Simulation summary

formula & space group & case & theory & remark & result & experiment \\
\hline
ordered W$_{0.8}$Mo$_{0.2}$N & Cm, #8 & +2% strain along the [100] axis, no transverse cell relaxation & DFT-PBE & - & density of states within about 0.2 eV of the Fermi energy 0.557 states/eV per atom; E(ε) − E(0) 7.381 meV atom⁻¹; applied uniaxial stress (σ > 0 for tension) 11.42 GPa & - \\
HgZnS2 & P3m1 & - & DFT-PBE & - & elastic Debye temperature θ$_{D}$ 223.9 K & - \\
SnSSe & - & free-standing 2D crystal & PBE+D3 & doubtful & electron affinity χ 5.17 eV & - \\
rock-salt NaCl & Fm$\bar{3}$m, #225 & +2% [001] uniaxial strain & DFT (LDA) & doubtful; without LO-TO splitting & ω$_{max}$(Γ) 204 cm⁻¹ & NaCl (Fm-3m): highest zone-centre phonon = 164 cm⁻¹ (film, far-infrared transmission) \\
TaNbMn$_{2}$Ru$_{4}$ & R$\bar{3}$m, #166 & - & DFT-PBE & - & cell parameter a 4.380 Å; lattice parameter c 21.46 Å; crystal density 11.01 g/cm^3; mean nearest-neighbour distance 2.681 Å; shortest Ru–neighbor distance in the first coordination shell 2.680 Å; first-shell Ru bond distance (max.) 2.684 Å & - \\
SrAl$_{2}$TiO$_{6}$ & R32, #155 & - & rSCAN & doubtful: it includes the strain energy of another functional's geometry & ΔE$_{f}$ -3.13 eV per atom & - \\
KCo$_{2}$Mg$_{9}$ & P6/mmm, #191 & - & DFT (LDA) & - & volume per atom 23.0 Å^3/atom & - \\
FeNi$_{3}$B$_{2}$ & Fmm2, #42 & +1% [010] uniaxial strain & DFT-PBEsol & not the ground state & first-shell B bond distance (max.) 2.143 Å; mean lateral strain ε$_{lat}$ -0.277 % & - \\